According to GW (G₀W₀@PBE), wurtzite GaN in P63mc has a calculated smallest direct gap of 2.832 eV. In the lab, it shows a band gap of 3.51 eV (wurtzite, 2 K).
At the PW91 level, trigonal Mg4GeSiO8 in P3m1 shows a calculated smallest direct gap of 3.983 eV.